Q: What does r2SCAN+U+rVV10 give for CaCu4O6 in P-1?
A: The formation energy from the elements is -1.08 eV atom⁻¹.

Task: estimate the r2SCAN result for AlV2O4 in Fd-3m.
Answer: bulk modulus K 217 GPa

Task: estimate the r2SCAN result for Nb2Se in C2/m.
Answer: net spin moment 0.00 Bohr magnetons per atom

Q: What does r2SCAN give for LaYIrO5 in C2/m?
A: The mass per unit volume is 7.05 g/cm³, the E_compound − E_competing phases is 76 meV/atom and the cohesive energy per atom is 6.35 eV atom⁻¹.

Task: estimate the r2SCAN result for CaRu2O5 in Pbam.
Answer: formation energy from the elements -1.66 eV atom⁻¹

Q: What does r2SCAN+U give for MgVO2 in C2/m?
A: The cell volume per atom is 9.7 Å^3/atom.

Task: estimate the r2SCAN result for HfMo3O6 in P2/m.
Answer: formation energy from the elements -2.30 eV atom⁻¹

Q: What does r2SCAN+U give for KBa5Fe7O16 in I-4?
A: The mass per unit volume is 4.04 g/cm³ and the E_compound − E_competing phases is 19 meV/atom.

Q: What does r2SCAN+rVV10 give for ordered Mg0.5Hg0.25Cd0.25Te(101) in I-4?
A: The surface energy σ is 0.52 J/m2.

Task: estimate the r2SCAN result for Mn4NiIr2Ga in I-4m2.
Answer: shear modulus of elasticity 85 GPa and modulus of elasticity in tension 217 GPa

Task: estimate the r2SCAN result for MnB2 in R-3m.
Answer: cell volume per atom 8.0 Å^3/atom
As measured, MnB2 (P6/mmm) has a volume of 7.92 Å³/atom (diffraction).

Q: What does r2SCAN give for BeScON in P3m1?
A: The formation energy from the elements is -2.38 eV atom⁻¹.